Calculated properties

Co<sub>2</sub>ZrSi<sub>2</sub> (space group I4/mmm) | PBEsol | unit-cell parameter a: 3.705 Å | c: 9.584 Å | volumetric mass density: 6.698 g/cm³ | mean nearest-neighbor separation: 2.350 Å | shortest center-to-vertex distance in the Co coordination polyhedron: 2.221 Å | maximum distance from Co to its first-shell neighbors: 2.221 Å
Sn2S2SeTe (space group P3m1) | PBE+D3(BJ) | unit-cell parameter a: 3.793 Å | c: 12.17 Å | volumetric mass density: 5.564 g/cm³ | mean nearest-neighbor separation: 2.705 Å | shortest center-to-vertex distance in the Te coordination polyhedron: 2.926 Å | maximum distance from Te to its first-shell neighbors: 2.926 Å
Na<sub>2</sub>FeS<sub>2</sub>O<sub>6</sub> (space group C2/m) | PBE+U | unit-cell parameter a: 9.309 Å | b lattice parameter: 5.314 Å | c: 6.825 Å | angle β between the conventional lattice vectors a and c: 123.1 °
Na4AgCl5 (space group Immm), -0.5% uniaxial strain along [010] | PBE | unit-cell parameter a: 4.027 Å | b lattice parameter: 5.635 Å | c: 20.00 Å | volumetric mass density: 2.759 g/cm³ | mean nearest-neighbor separation: 2.818 Å | shortest center-to-vertex distance in the Na coordination polyhedron: 2.818 Å
tetragonal dimolybdenum nitride, -1% uniaxial strain along [001] | LDA | unit-cell parameter a: 4.202 Å | c: 7.829 Å | volumetric mass density: 9.896 g/cm³ | mean nearest-neighbor separation: 2.052 Å | shortest center-to-vertex distance in the N coordination polyhedron: 2.052 Å | maximum distance from N to its first-shell neighbors: 2.103 Å [experiment: unstrained Mo2N (tetragonal, I41/amd): a = 4.21, c = 8.06 Å; unstrained Mo2N (β, tetragonal, I41/amd): density = 9.3 g/cm³]
CaV<sub>4</sub>O<sub>8</sub> (space group R-3m) | PBEsol | unit-cell parameter a: 5.639 Å | c: 16.96 Å | volumetric mass density: 3.967 g/cm³ | mean nearest-neighbor separation: 1.979 Å
FeCo<sub>2</sub> (space group P-3m1) | PBEsol | unit-cell parameter a: 2.466 Å | c: 6.072 Å | volumetric mass density: 9.023 g/cm³ | mean nearest-neighbor separation: 2.444 Å
tantalum(IV) selenide (space group P6<sub>3</sub>/mmc), at 1 GPa | PBE+D3(BJ) | unit-cell parameter a: 3.412 Å | c: 12.52 Å | volumetric mass density: 8.918 g/cm³ | mean nearest-neighbor separation: 2.591 Å | shortest center-to-vertex distance in the Ta coordination polyhedron: 2.591 Å | maximum distance from Ta to its first-shell neighbors: 2.591 Å [experiment: TaSe2 (2H, P63/mmc) at ambient pressure: density = 8.66 g/cm³; TaSe2 (P63/mmc) at ambient pressure: a = 3.437, c = 12.8 Å (powder XRD)]
CeC<sub>3</sub>O<sub>6</sub>H<sub>3</sub> (space group R3m), +1% biaxial strain in the (0001) plane | PBEsol | unit-cell parameter a: 10.76 Å | c: 4.015 Å | volumetric mass density: 3.407 g/cm³ | mean nearest-neighbor separation: 1.291 Å | shortest center-to-vertex distance in the C coordination polyhedron: 1.113 Å | maximum distance from C to its first-shell neighbors: 1.113 Å [experiment: unstrained CeC3O6H3 (R3m): a = 10.706, c = 4.12 Å (296 K, diffraction)]
ordered Al<sub>2</sub>S<sub>1.5</sub>Se<sub>1.5</sub> (space group P2/m), -1.5% uniaxial strain along [100] | PBE+D3(BJ) | unit-cell parameter a: 6.066 Å | b lattice parameter: 3.574 Å | c: 9.033 Å | volumetric mass density: 3.741 g/cm³ | mean nearest-neighbor separation: 2.386 Å | shortest center-to-vertex distance in the Se coordination polyhedron: 2.430 Å
sodium ferrate(VI) (space group Cmcm), -0.8% biaxial strain in the (001) plane | PBE | unit-cell parameter a: 5.856 Å | b lattice parameter: 9.273 Å | c: 7.252 Å | volumetric mass density: 2.797 g/cm³ | mean nearest-neighbor separation: 1.857 Å | shortest center-to-vertex distance in the Fe coordination polyhedron: 1.643 Å [experiment: Na2FeO4 (Cmcm): a = 5.675, b = 9.349, c = 7.16 Å (powder, diffraction cell quoted from ICSD 50478, on the paper's own axes)]
Ga2AlN3 (space group P3m1), -1.5% biaxial strain in the (0001) plane | PBEsol | unit-cell parameter a: 3.111 Å | c: 15.48 Å | volumetric mass density: 5.334 g/cm³ | mean nearest-neighbor separation: 1.907 Å | shortest center-to-vertex distance in the Al coordination polyhedron: 1.892 Å | maximum distance from Al to its first-shell neighbors: 1.896 Å
cubic Ba<sub>2</sub>BiTaO<sub>6</sub> | PBE | unit-cell parameter a: 8.678 Å | volumetric mass density: 7.729 g/cm³ | mean nearest-neighbor separation: 2.250 Å | shortest center-to-vertex distance in the O coordination polyhedron: 2.003 Å | maximum distance from O to its first-shell neighbors: 2.003 Å
ordered Sn<sub>0.5</sub>Ge<sub>0.5</sub>Te (space group R-3m), +0.8% biaxial strain in the (0001) plane | r2SCAN | unit-cell parameter a: 4.393 Å | c: 21.29 Å | volumetric mass density: 6.251 g/cm³ | mean nearest-neighbor separation: 3.062 Å | shortest center-to-vertex distance in the Ge coordination polyhedron: 3.028 Å | maximum distance from Ge to its first-shell neighbors: 3.028 Å
Nb<sub>2</sub>WMoSe<sub>8</sub> (space group Imm2) | PBE+D3(BJ) | unit-cell parameter a: 3.349 Å | b lattice parameter: 25.25 Å | c: 5.801 Å | volumetric mass density: 7.427 g/cm³ | mean nearest-neighbor separation: 2.561 Å | shortest center-to-vertex distance in the Nb coordination polyhedron: 2.580 Å
rutile hafnium(IV) oxide, +3% biaxial strain in the (001) plane | PBE | unit-cell parameter a: 5.022 Å | c: 3.187 Å | volumetric mass density: 8.697 g/cm³ | mean nearest-neighbor separation: 2.109 Å | shortest center-to-vertex distance in the O coordination polyhedron: 2.109 Å | maximum distance from O to its first-shell neighbors: 2.170 Å [experiment: unstrained HfO2 (tetragonal, P42/nmc): density = 10 g/cm³ (high-temperature form)]